r²SCAN+D3(BJ) gives an isolated sheet of monoclinic InGa3Se3S (Pm) (2L) an average nearest-neighbor distance of 2.431 Å, a thickness excluding van der Waals radii of 13.22 Å and a mean interlayer spacing ⟨d⟩ of 8.146 Å. r²SCAN+rVV10 gives the (101) surface plane of tetragonal La2Sc4Ge3O2 (I4/mmm) (4.2-Å-thick slab) a N(E) within ~0.2 eV of EF of 0.811 states/eV per atom. r2SCAN gives trigonal Sr5V4O15 (P-3m1) a cell volume per atom of 11.8 A^3/atom. HSE06 predicts that a neutral Pd-on-Mg antisite in MgZrPd2 (P4/mmm) (32-atom cell) has a N(E) within ~0.4 eV of EF of 0.497 states/eV per atom. HSE06 predicts that tetragonal SrCaCu2F8 (I-4) has a calculated HOMO-LUMO gap of 4.958 eV and a maximum local spin moment of 0.841 Bohr magnetons. vdW-DF-cx predicts that kurgantaite (SrCaH2B5O10Cl) has a calculated widest gap in the density of states around EF of 5.516 eV and a calculated HOMO-LUMO gap of 5.516 eV. r2SCAN gives a neutral P vacancy in RbNa2Cu3P2 (R-3m) (32-atom cell) a mean outward NN displacement Δr around the defect of -0.002 Å and a largest atomic shift in the host crystal of 0.381 Å. r2SCAN gives Fe6Co3Pt4Ni3 (Cmmm) a N(E) within ~0.4 eV of EF of 0.592 states/eV per atom, a DOS spin polarization near EF of -59.30 % and a maximum local spin moment of 3.219 Bohr magnetons. r²SCAN+D3(BJ) gives the (001) surface plane of orthorhombic Ga2GeO5 (Cmcm) (14.4-Å-thick slab) (remark: doubtful: it includes the strain energy of another functional's geometry) a surface energy per unit area of 1.44 J/m^2. LDA predicts that a neutral Au interstitial in triclinic AuSe6Br2 (P-1) (simulation box of 27 atoms) (remark: doubtful: the average over energy may be far from the value at the Fermi level itself, and can even change the other way) has a N(E) within ~0.4 eV of EF of 0.278 states/eV per atom. PBEsol+D3 gives SrBiO3 (R-3) a modulus of rigidity (Hill average) of 39.10 GPa, an E_VRH of 103.8 GPa, an elastic tensor component C11 of 198.5 GPa, an elastic tensor component C12 of 99.08 GPa, an elastic tensor component C13 of 62.62 GPa and an elastic tensor component C33 of 110.7 GPa. HSEsol gives a neutral O vacancy (next to 1 Mg and 2 Si) in a sheet of MgSnSi2O6 (30-atom cell) (remark: doubtful) an ionization energy of 3.69 eV. HSE06 gives the (100) surface plane of tetragonal Li2BaAs2 (I4/mmm) (6.7-Å-thick slab) an average nearest-neighbor distance of 2.639 Å, a slab thickness between the outermost nuclei of 6.145 Å and a shortest interatomic distance of 2.431 Å. r²SCAN+rVV10 predicts that Ga substituting for Mn in YCuMnTe3 (Cmcm) (1 in 6) has a length of lattice vector a of 4.111 Å, a unit-cell edge length b of 14.56 Å, a c of 11.27 Å, a mean dopant–neighbour distance over the 9 closest atoms of 3.411 Å and a relative change in volume per atom of -0.435 %. PBEsol gives a (010)-oriented film of Au3In2Sn (thickness ≈ 8 Å, indices referred to the ordered cell, Ag substituted for the outermost In) (remark: doubtful) a N(E) within ~0.2 eV of EF of 0.318 states/eV per atom. r2SCAN predicts that V2Pt9Ag (P4/mmm) has a N(E) within ~0.4 eV of EF of 0.874 states/eV per atom, a DOS spin polarization near EF of 28.14 % and a maximum local spin moment of 1.356 Bohr magnetons. BEEF-vdW gives a neutral vacant Mn site in tetragonal ZrMnGa5 (P4/mmm) (28-atom supercell, referenced to the pure elements) (remark: doubtful: it includes the strain energy of another functional's geometry) an energy of formation of 0.00 eV. PBEsol gives MnBiO4 (I41/amd) a magnetization M of 0.33 μB/atom. LDA gives the (001) surface plane of CrB-type SrGe (Cmcm) (14.5-Å-thick slab) (remark: doubtful) a work function φ of 3.06 eV. HSEsol gives the (010) surface of Fe2Pd7 (Fmmm) (11.3 Å film) a N(E) within ~0.2 eV of EF of 0.338 states/eV per atom, a DOS spin polarization near EF of -36.24 % and a maximum local spin moment of 3.820 Bohr magnetons. MACE-MPA-0 (machine-learned potential) gives cubic MgZrRhZn (F-43m) a modulus of rigidity (Hill average) of 43.98 GPa, an E_VRH of 115.7 GPa, an elastic tensor component C11 of 137.1 GPa, an elastic tensor component C12 of 87.73 GPa, an elastic tensor component C44 of 64.72 GPa and a Poisson's ratio (Hill) of 0.315. optPBE-vdW gives the (110) surface plane of orthorhombic YPd2Ga (Pnma) (7.6-Å-thick slab) a N(E) within ~0.2 eV of EF of 0.536 states/eV per atom. optPBE-vdW predicts that a (11-20)-oriented film of La2Rh (ca. 8 Å thick, outermost lanthanum exchanged for cerium) has a work function φ of 3.29 eV. r2SCAN gives the (001) surface plane of monoclinic BiO2 (C2/c) (9.3-Å-thick slab) an average nearest-neighbor distance of 2.089 Å, a slab thickness between the outermost nuclei of 8.624 Å and a shortest interatomic distance of 2.051 Å. PBEsol predicts that a neutral Ni interstitial in trigonal Y3PdNiCuAl3 (P3) (27-atom supercell, referenced to the pure elements) has an energy of formation of 1.03 eV. r2SCAN gives a neutral Pd-on-Zn antisite (site 2 of 3) in La2Pd3Zn4Al (P-4m2) (30-atom cell) a mean outward NN displacement Δr around the defect of 0.011 Å and a largest atomic shift in the host crystal of 0.216 Å. r2SCAN predicts that monoclinic Sn2GeSi2 (C2/m) has a length of lattice vector a of 7.243 Å, a unit-cell edge length b of 4.184 Å and a c of 17.48 Å. r2SCAN gives tetragonal La3Pd2Si2N3 (I4/mmm) a cell volume per atom of 17.2 A^3/atom. HSE06 predicts that tetragonal CaMg2CdTe4 (I4/mmm) has a mh* (harmonic average over directions) of 0.413 m0. WC gives the (010) surface of MgCdS2 (Pmmn) (13.2 Å film) (remark: doubtful: it includes the strain energy of another functional's geometry) a surface energy per unit area of 0.52 J/m^2. v2-sregTM gives hexagonal YMn6Sn6 (P6/mmm) a N(E) within ~0.4 eV of EF of 0.844 states/eV per atom, a DOS spin polarization near EF of -34.53 % and a maximum local spin moment of 3.187 Bohr magnetons. Measurements on it find an ordered moment of 2.26 μB (single crystal, for Mn, 3 K, saturation magnetization per Mn). r²SCAN+D3(BJ) gives a neutral vacant Pt site (site 2 of 3) in trigonal ZrSnPt3Se10 (P3m1) (45-atom supercell, referenced to the pure elements) an energy of formation of 4.08 eV.